DFT results

- Pb1 Se1 Te1 Zn1 (R3m, No. 160): LDA (remark: without LO-TO splitting) top optical phonon 199 cm-1
- Mo1 Se2 Te2 Ti1 (P-6m2, No. 187), ε_biax = -1.6% in the (0001) plane: PBE+D3(BJ) volume 21.8 Å³/atom
- Al6 As1 P4 Sb1 (Cm, No. 8): GFN1-xTB (tight binding) lowest optical phonon at the zone centre (negative if imaginary) 17.74 cm⁻¹
- Cs3 O2 Pt1 (P4_2/mnm, No. 136): PBEsol (remark: doubtful: it includes the strain energy of another functional's geometry) energy of formation -0.94 eV/atom
- rock-salt LaN: PBE volume 18.7 Å³/atom; vs lab value: volume = 18.62 Å³/atom (diffraction)
- Al1 As1 In1 P1 (Pmm2, No. 25): PBE volume 25.2 Å³/atom
- LaScBr4Cl2 (Pm), +0.75% uniaxial strain along [001]: r²SCAN energy relative to the unstrained cell 0.052 meV/atom, uniaxial stress, positive in tension 0.060 GPa
- As2 P2 Zn4 Zr1 (P4/mmm, No. 123): PBEsol volume 19.2 Å³/atom
- rock-salt ZrN: revPBE+SOC density of states within about 0.2 eV of the Fermi level 0.342 states/eV per atom, mean Fermi velocity 9.930 10⁵ m/s
- Mo1 P4 Ta2 W1 (Pmm2, No. 25): PET-OMAD-S (machine-learned potential) energy of formation -0.81 eV/atom
- Ba1 Ca1 O6 Sn2 (P4/mmm, No. 123): MACE-MPA-0 (machine-learned potential) volume 14.0 Å³/atom
- sulvanite-type Cu3NbS4: MACE-MPA-0 (machine-learned potential) volume 21.4 Å³/atom; vs lab value: volume = 20.80 Å³/atom (294 K, diffraction)